HSE06 hybrid DFT run on C1 Y2 Zn1 in P63/mmc (remark: doubtful: it relaxed to a cell whose proportions differ from the given one's by over 8%) finished: cell volume per atom = 21.8 Å³ per atom
HSE06 hybrid DFT run on InGa2AlO6 in R-3 finished: E_form = -2.07 eV per atom
HSE06 hybrid DFT run on Ga1 In1 N6 Y4 in P2/m, with the lattice vectors of Sc4InGaN6 finished: calculated bandgap energy = 1.76 eV
vdW-DF2 run on Hf3 Mg1 Zn1 Zr1 in I4/mmm finished: cell volume per atom = 22.3 Å³ per atom
PET-MAD-S 1.6 (machine-learned potential) run on Ge1 Na2 Se4 Zn1 in Pc finished: cell volume per atom = 26.4 Å³ per atom
r2SCAN+rVV10 run on Be1 S3 Te1 Zn3 in P3m1 finished: effective mass of electrons = 0.22 m0
MS-B86bl run on Cl6 Rb1 Re1 in R-3 (remark: doubtful: it includes the strain energy of another functional's geometry) finished: E_form = -0.83 eV per atom
r2SCAN+D3(BJ)-ATM run on stannite Ag2ZnSiS4 (remark: without LO-TO splitting) finished: maximum zone-center phonon frequency (no LO-TO splitting) = 516 1/cm
r2SCAN meta-GGA run on Sr2TlInBr2Cl4 in P1 finished: relative permittivity εr (electronic contribution, averaged over directions) = 3.113, long-wavelength index of refraction (isotropic average) = 1.764
GFN1-xTB (tight binding) run on As2 Ga4 P1 Sb1 in I-42m finished: lowest zone-center optical phonon frequency (negative if imaginary) = 54.09 1/cm
DFT (PBEsol) run on Ga1 In1 Na2 Se4 in I-4 finished: static relative permittivity = 9.1
optB86b-vdW run on N1 Ti1 V1 in P4/nmm finished: D(E) averaged from about 0.2 eV below to about 0.2 eV above EF = 0.477 states/eV per atom
DFT (PBEsol) run on 4H-SiC in P63mc finished: elastic Debye temperature θD = 1144 K; vs experiment: Debye temperature = 1297 K (4H)
DFT (PBEsol) run on Cd1 Ge1 Se2 in P4/mmm finished: bulk elastic modulus = 69 GPa
HSE12s run on Kr in P63/mmc, at 3 GPa finished: calculated min. direct gap = 9.101 eV; vs experiment: Kr (Fm-3m) at ambient pressure: band gap = 11.6 eV (exciton series limit in absorption and reflection)
r2SCAN0 run on Ag1 Br1 I3 Na3 in Pm-3m finished: cell volume per atom = 30.4 Å³ per atom
HSE06 hybrid DFT run on ZnAu2SiS4 in Pmn21 finished: calculated min. direct gap = 2.588 eV
DFT (PBEsol) run on Al1 Co3 Hf2 in R-3m (remark: without LO-TO splitting) finished: maximum zone-center phonon frequency (no LO-TO splitting) = 452 1/cm
HSE06 hybrid DFT run on Al1 In3 N1 P3 in Cm, strained +1.2% in shear between [100] and [010] finished: calculated min. direct gap = 0.490 eV
DFT (PBEsol) run on MnFePdGa in F-43m (remark: without LO-TO splitting) finished: maximum zone-center phonon frequency (no LO-TO splitting) = 240 1/cm
PET-OMAD-S (machine-learned potential) run on Al2 S1 Se1 in R3m finished: bulk elastic modulus = 21 GPa
HSE06 hybrid DFT run on Au1 Br2 Cs1 in C2/m finished: calculated bandgap energy = 4.49 eV
PET-OMAD-S (machine-learned potential) run on Ti2GeSi3 in P4/mmm finished: E_form = -0.43 eV per atom
r2SCAN meta-GGA run on Hf2 Sc1 Zr2 in C2/m finished: D(E) averaged from about 0.4 eV below to about 0.4 eV above EF = 1.349 states/eV per atom, maximum phonon frequency at Γ (simulation cell) = 199.8 1/cm, excess enthalpy over a mechanical mixture of I4/m ScZr4 and I4/m ScHf4 = 0.367 meV atom⁻¹
r2SCAN meta-GGA run on Au2Ag2Al in I4/mmm finished: c-axis resistivity scaling figure of merit (ρ0λ) = 12.88 10⁻¹⁶ Ω m²
EAM (force field) run on Ag1 Al3 in Pmmm finished: cell volume per atom = 16.7 Å³ per atom
r2SCAN+rVV10 run on Ga2O3 in Pbcn, -2% uniaxial strain along [001] finished: calculated bandgap energy = 3.28 eV; vs experiment: unstrained Ga2O3 (C2/m): band gap = 4.9 eV (direct)
DFT-LDA run on Mg2 O4 Si1 in Fd-3m finished: relative permittivity εr (electronic contribution, averaged over directions) = 3.091, long-wavelength index of refraction (isotropic average) = 1.758, extraordinary minus ordinary refractive index = 0.000; vs experiment: Mg2 O4 Si1 (forsterite): refractive index = 1.65 (at 589 nm, mean of principal indices); Mg2 O4 Si1 (forsterite, Pnma): size of the birefringence = 0.035 (at 589 nm)
HSE06 hybrid DFT run on Cd5 S3 Se1 Te1 in Imm2 (remark: without LO-TO splitting) finished: maximum zone-center phonon frequency (no LO-TO splitting) = 275 1/cm
r2SCAN meta-GGA run on Ir3 V1 in Pm-3m finished: λep = 0.289, electron mean free path λ (300 K) = 11.57 nm
vdW-DF-cx run on Ag1 Ir1 Sc2 in P4/mmm (remark: doubtful: it includes the strain energy of another functional's geometry) finished: E_form = -0.71 eV per atom
MACE-MPA-0 (machine-learned potential) run on P1 Ta1 in I41md, -0.8% biaxial strain parallel to (001) finished: strain energy = 2.622 meV atom⁻¹, direction-averaged in-plane stress σip (positive for tension) = -3.381 GPa